Simulation summary

Formula & Symmetry & System & measured & Functional & Remark & Calculated lowest direct band-gap energy E$_{dir}$ [eV] \\
\hline
naquite (iron monosilicide) & - & - & smallest direct gap 0.07 eV (cubic FeSi (B20), single crystal, 7 K, spectroscopic ellipsometry) & HSEsol & doubtful: the step to a band edge, which was taken from another method's bands, may not hold here & 1.342 \\
CaF2 & - & (111) film, about 13 Å thick & - & r2SCAN & - & 7.695 \\
rhombohedral dibismuth tritelluride & R$\bar{3}$m, no. 166 & ultrathin sheet, N = 3 layers & bulk Bi2Te3 (R-3m): smallest direct gap 0.18 eV & PBE+D3(BJ) & - & 0.458 \\
monoclinic ordered Hf$_{0.5}$Zr$_{0.5}$PCl & Pm, no. 6 & - & - & PBE+D3(BJ) & - & 1.813 \\
CdHgZnTe3 & Imm2 & (010) surface, 4.5 Å film & - & PBE & - & 1.570 \\
B1 scandium(III) nitride & - & (001) surface, 15.8 Å thick film & bulk ScN (rock-salt, Fm-3m): smallest direct gap 2.1 eV & HSE03 & - & 0.760 \\
hexagonal boron nitride & P$\bar{6}$m2, no. 187 & ultrathin sheet, N = 5 layers & BN (hexagonal (layered), P63/mmc): smallest direct gap 6.42 eV (film, 300 K, photocurrent excitation spectroscopy) & PBE & - & 4.375 \\
LiGaO2 & Pna21 & - & band gap 5.2 eV & PW91 & - & 3.437 \\
half-Heusler TiPtGe & - & - & - & PBE & - & 1.836 \\
monoclinic LiLa$_{2}$TaO$_{6}$ & P2$_{1}$/c, no. 14 & (010) surface, 8.6 Å thick film & - & PBEsol & - & 3.534 \\
wurtzite cadmium(II) telluride & P6$_{3}$mc, no. 186 & (10$\bar{1}$0) surface, 16.2 Å thick film & CdTe (P63mc): band gap 1.47 eV (film, UV-Vis absorption) & PW91 & - & 1.155 \\
YNbO4 & P2/c & (001) surface, 8.0 Å film & bulk YNbO4 (monoclinic fergusonite, C2/c): band gap 4.55 eV (powder, UV-vis diffuse reflectance) & HSE06@PBE & - & 5.605 \\
monoclinic PtPdSe$_{4}$ & P2$_{1}$/c, no. 14 & (001) surface, 11.8 Å thick film & - & PBEsol & - & 0.449 \\
rhombohedral ordered Mg$_{0.2}$Zn$_{0.8}$S & R3m, no. 160 & (11$\bar{2}$0) surface, 7.8 Å thick film & - & PBE & - & 2.685 \\
cubic tin difluoride & Fm$\bar{3}$m, no. 225 & (111) surface, 10.0 Å thick film & - & PBEsol & - & 3.139 \\
Cd2SSe & P3m1 & (11-20) surface, 6.3 Å film & - & PBEsol & - & 1.865 \\